Simulation summary

BC8 elemental silicon (-1.2% uniaxial strain along [111]) was studied in GFN1-xTB (tight binding), where its volume equals 20 Å³ per atom. Experimentally, unstrained Si (Ia-3) has a volume of 18.26 Å³/atom (diffraction). Within r²SCAN-L, Zn2SSe in I-42d (-1% biaxial strain in the (110) plane) is found to have a volume of 21 Å³ per atom. Within PET-OMat-S (machine-learned potential), rhombohedral LiCdN in R3m is found to have a volume of 15 Å³ per atom. Within hybrid DFT (HSE06), rhombohedral Ca₂Pt₃Cu in R-3m is found to have a volume of 18 Å³ per atom.